Computed values

Q: What does DFT (PBEsol) give for InAl2N3 in No. 156 (+1.5% biaxial strain in the (0001) plane)?
A: The unit-cell edge length a is 3.276 Å, the c-axis length is 7.955 Å, the ρ is 4.735 g/cm3, the ⟨d_NN⟩ is 1.929 Å, the shortest bond length from N to its first coordination sphere is 1.864 Å and the distance from nitrogen to the furthest atom in its first coordination sphere is 2.172 Å.

Q: What does PET-OMat-S+D3(BJ) (machine-learned potential) give for YScIn2N4 in No. 99?
A: The atomic volume is 13 A^3/atom.

Q: What does DFT (PBEsol) give for ceria (CeO2) in Fm-3m (at 5 GPa) (remark: without LO-TO splitting)?
A: The highest-frequency Γ mode without LO–TO splitting is 452 cm⁻¹.
Experimentally, CeO2 (cubic fluorite, Fm-3m) at ambient pressure has a highest zone-centre phonon of 464 cm⁻¹ (ceramic, 300 K, Raman scattering).

Task: estimate the MACE-MPA-0 (machine-learned potential) result for NbMo in Cmme.
Answer: atomic volume 17 A^3/atom